PBE+D3(BJ) run on WSSe (space group P6̄m2) finished: shear modulus (Hill average) = 47.42 GPa, Young's modulus (Hill average) = 113.2 GPa, elastic constant C11 = 227.8 GPa, elastic constant C12 = 44.41 GPa, elastic constant C13 = 11.60 GPa
PET-OMat-S (machine-learned potential) run on Ta₂CrC₃ (space group P3̄m1) finished: shear modulus (Hill average) = 170.1 GPa, Young's modulus (Hill average) = 417.4 GPa, elastic constant C11 = 492.1 GPa, elastic constant C12 = 146.8 GPa, elastic constant C13 = 158.3 GPa, elastic constant C33 = 393.9 GPa
PBEsol run on cubic BaSnO3 (space group Pm-3m) finished: shear modulus (Hill average) = 92.38 GPa, Young's modulus (Hill average) = 221.8 GPa, elastic constant C11 = 243.5 GPa, elastic constant C12 = 63.33 GPa, elastic constant C44 = 93.93 GPa [measured: shear modulus 99.9 GPa (cubic, ceramic), Young's modulus 244 GPa (cubic, ceramic)]
SevenNet-0 (machine-learned potential) run on GeTi₂O₆ (space group C2) finished: shear modulus (Hill average) = 16.52 GPa, Young's modulus (Hill average) = 37.48 GPa, Poisson's ratio (Hill average) = 0.135, longitudinal speed of sound in a polycrystal = 3.841 km/s, transverse speed of sound in a polycrystal = 2.496 km/s, elastic Debye temperature = 308.7 K
PET-OMat-S (machine-learned potential) run on Li₂Pt (space group P6/mmm) finished: shear modulus (Hill average) = 30.71 GPa, Young's modulus (Hill average) = 80.04 GPa, elastic constant C11 = 99.42 GPa, elastic constant C12 = 34.86 GPa, elastic constant C13 = 38.38 GPa, elastic constant C33 = 227.8 GPa
PET-OMat-S (machine-learned potential) run on GeSi2C3 (space group I-4m2) finished: shear modulus (Hill average) = 165.9 GPa, Young's modulus (Hill average) = 386.4 GPa, elastic constant C11 = 445.3 GPa, elastic constant C12 = 19.05 GPa, elastic constant C13 = 113.0 GPa, elastic constant C33 = 346.4 GPa
SevenNet-0 (machine-learned potential) run on Li6CdGa5 (space group P3m1) finished: shear modulus (Hill average) = 4.53 GPa, Young's modulus (Hill average) = 13.02 GPa, elastic constant C11 = 45.50 GPa, elastic constant C12 = 31.87 GPa, elastic constant C13 = 24.36 GPa, elastic constant C33 = 59.03 GPa
SevenNet-0 (machine-learned potential) run on In2AlAs3 (space group P3m1), on the lattice of In2GaAs3 finished: shear modulus (Hill average) = 20.99 GPa, Young's modulus (Hill average) = 54.98 GPa, elastic constant C11 = 80.86 GPa, elastic constant C12 = 35.29 GPa, elastic constant C13 = 30.57 GPa, elastic constant C33 = 78.46 GPa
SevenNet-0 (machine-learned potential) run on HfPbSiGeO₈ (space group Imm2) finished: shear modulus (Hill average) = 92.66 GPa, Young's modulus (Hill average) = 239.1 GPa, Poisson's ratio (Hill average) = 0.290, longitudinal speed of sound in a polycrystal = 6.389 km/s, transverse speed of sound in a polycrystal = 3.475 km/s, elastic Debye temperature = 517.7 K
PET-OMat-S (machine-learned potential) run on Sn₃Ge₂ (space group P4/mbm) finished: shear modulus (Hill average) = 11.50 GPa, Young's modulus (Hill average) = 31.99 GPa, elastic constant C11 = 58.02 GPa, elastic constant C12 = 43.11 GPa, elastic constant C13 = 45.31 GPa, elastic constant C33 = 58.63 GPa
PET-OMat-S (machine-learned potential) run on B2 MgAg (space group Pm3̄m) finished: shear modulus (Hill average) = 28.20 GPa, Young's modulus (Hill average) = 73.50 GPa, elastic constant C11 = 79.41 GPa, elastic constant C12 = 53.61 GPa, elastic constant C44 = 47.26 GPa, Poisson's ratio (Hill average) = 0.303 [measured: C11 85.35 GPa (beta', single crystal, 200 K), C12 56.4 GPa (at 300 K, by ultrasonic pulse-echo, on a single crystal), C44 48 GPa (B2, single crystal, 298 K)]
EAM (force field) run on TiCu₂Al (space group P4/mmm) finished: shear modulus (Hill average) = 29.50 GPa, Young's modulus (Hill average) = 78.97 GPa, elastic constant C11 = 130.1 GPa, elastic constant C12 = 40.41 GPa, elastic constant C13 = 77.34 GPa, elastic constant C33 = 85.31 GPa
EAM (force field) run on Fe₅Co₄Pd (space group P4/m) finished: shear modulus (Hill average) = 66.64 GPa, Young's modulus (Hill average) = 178.6 GPa, elastic constant C11 = 281.9 GPa, elastic constant C12 = 107.2 GPa, elastic constant C13 = 168.3 GPa, elastic constant C33 = 221.8 GPa
SevenNet-l3i5 (machine-learned potential) run on VZn3 (space group Pm-3m) finished: shear modulus (Hill average) = 44.08 GPa, Young's modulus (Hill average) = 118.9 GPa, elastic constant C11 = 158.8 GPa, elastic constant C12 = 117.4 GPa, elastic constant C44 = 72.77 GPa, Poisson's ratio (Hill average) = 0.349
EAM (force field) run on Fe₂CoPd₃Ni₂ (space group Pmmm) finished: shear modulus (Hill average) = 50.09 GPa, Young's modulus (Hill average) = 136.1 GPa
PBE run on wurtzite InAs (space group P6₃mc) (remark: doubtful) finished: shear modulus (Hill average) = 23.58 GPa, Young's modulus (Hill average) = 60.97 GPa, elastic constant C11 = 82.39 GPa, elastic constant C12 = 38.55 GPa, elastic constant C13 = 25.18 GPa, elastic constant C33 = 99.10 GPa [measured: InAs (F-43m): Young's modulus 76 GPa (polycrystal); InAs (zincblende, F-43m): shear modulus 31.4 GPa (isotropic polycrystal average)]
MACE-MPA-0 (machine-learned potential) run on BiRhO2S (space group P4mm) finished: shear modulus (Hill average) = 20.97 GPa, Young's modulus (Hill average) = 58.70 GPa, elastic constant C11 = 181.4 GPa, elastic constant C12 = 70.76 GPa, elastic constant C13 = 68.87 GPa, elastic constant C33 = 117.1 GPa
MACE-MPA-0 (machine-learned potential) run on LuGdO3 (space group P3m1) finished: shear modulus (Hill average) = 36.67 GPa, Young's modulus (Hill average) = 101.8 GPa, elastic constant C11 = 251.4 GPa, elastic constant C12 = 154.4 GPa, elastic constant C13 = 101.6 GPa, elastic constant C33 = 187.1 GPa
PET-OMAD-S (machine-learned potential) run on Nb3CN2 (space group C2/m) finished: shear modulus (Hill average) = 131.9 GPa, Young's modulus (Hill average) = 343.1 GPa, Poisson's ratio (Hill average) = 0.301, longitudinal speed of sound in a polycrystal = 7.507 km/s, transverse speed of sound in a polycrystal = 4.004 km/s, elastic Debye temperature = 603.9 K
LDA run on SiGe (space group P3m1) finished: shear modulus (Hill average) = 58.00 GPa, Young's modulus (Hill average) = 142.0 GPa, elastic constant C11 = 171.1 GPa, elastic constant C12 = 49.23 GPa, elastic constant C13 = 37.52 GPa
PBEsol run on cubic perovskite CaSnO3 (space group Pm-3m) finished: shear modulus (Hill average) = 83.90 GPa, Young's modulus (Hill average) = 209.4 GPa, elastic constant C11 = 281.5 GPa, elastic constant C12 = 67.21 GPa, elastic constant C44 = 71.18 GPa [measured: CaSnO3 (Pnma): shear modulus 89.3 GPa (powder, ultrasonic interferometry)]
MACE-MPA-0 (machine-learned potential) run on TiTaGe2Si2 (space group F222) finished: shear modulus (Hill average) = 118.2 GPa, Young's modulus (Hill average) = 291.4 GPa
PET-OMAD-S+D3(BJ) (machine-learned potential) run on InGaAl₂Sb₄ (space group P1), P1 order with 54% unlike pairs finished: shear modulus (Hill average) = 25.53 GPa, Young's modulus (Hill average) = 65.77 GPa, highest zone-centre vibration of the computed cell = 327.2 cm⁻¹, energy relative to the Cm order with 46% unlike pairs = 1.866 meV/atom, Poisson's ratio (Hill average) = 0.288, Vickers hardness (empirical estimate) = 3.855 GPa
MACE-MPA-0 (machine-learned potential) run on YLaAl₂O₆ (space group P3̄m1) finished: shear modulus (Hill average) = 35.49 GPa, Young's modulus (Hill average) = 98.60 GPa, elastic constant C11 = 149.7 GPa, elastic constant C12 = 137.6 GPa, elastic constant C13 = 133.7 GPa, elastic constant C33 = 268.8 GPa
PET-MAD-S 1.6 (machine-learned potential) run on Rb₂CaZnF₆ (space group P4/mmm) finished: shear modulus (Hill average) = 31.59 GPa, Young's modulus (Hill average) = 81.10 GPa, elastic constant C11 = 118.4 GPa, elastic constant C12 = 30.73 GPa, elastic constant C13 = 34.59 GPa, elastic constant C33 = 126.6 GPa
PET-OMat-S (machine-learned potential) run on KCo2Hg9 (space group P6/mmm) finished: shear modulus (Hill average) = 10.99 GPa, Young's modulus (Hill average) = 29.56 GPa, elastic constant C11 = 50.73 GPa, elastic constant C12 = 35.66 GPa, elastic constant C13 = 19.57 GPa, elastic constant C33 = 41.58 GPa
PET-OMat-S (machine-learned potential) run on Ti₂V₂Si₃Sn (space group Pm) finished: shear modulus (Hill average) = 62.41 GPa, Young's modulus (Hill average) = 162.3 GPa, Poisson's ratio (Hill average) = 0.301, longitudinal speed of sound in a polycrystal = 6.388 km/s, transverse speed of sound in a polycrystal = 3.410 km/s, elastic Debye temperature = 454.9 K
LDA run on BAlP₂ (space group P4̄m2) finished: shear modulus (Hill average) = 76.96 GPa, Young's modulus (Hill average) = 189.6 GPa, elastic constant C11 = 229.5 GPa, elastic constant C12 = 31.93 GPa, elastic constant C13 = 75.55 GPa
LDA run on SnSi2Ge3 (space group Imm2) finished: shear modulus (Hill average) = 49.11 GPa, Young's modulus (Hill average) = 120.6 GPa
PBE run on ScN (space group P6₃/mmc) (remark: doubtful) finished: shear modulus (Hill average) = 120.5 GPa, Young's modulus (Hill average) = 297.1 GPa, Poisson's ratio (Hill average) = 0.233, longitudinal speed of sound in a polycrystal = 9.173 km/s, transverse speed of sound in a polycrystal = 5.415 km/s, elastic Debye temperature = 782.2 K [measured: ScN (Fm-3m): Debye temperature 721 K]
PET-OMAD-S (machine-learned potential) run on InSbS₂ (space group R3̄m) finished: shear modulus (Hill average) = 17.27 GPa, Young's modulus (Hill average) = 46.52 GPa, elastic constant C11 = 78.75 GPa, elastic constant C12 = 31.76 GPa, elastic constant C13 = 45.39 GPa, elastic constant C33 = 55.53 GPa
PBEsol run on BaSrHf₂O₆ (space group Fm3̄m) finished: shear modulus (Hill average) = 108.1 GPa, Young's modulus (Hill average) = 269.1 GPa, elastic constant C11 = 362.6 GPa, elastic constant C12 = 82.41 GPa, elastic constant C44 = 90.77 GPa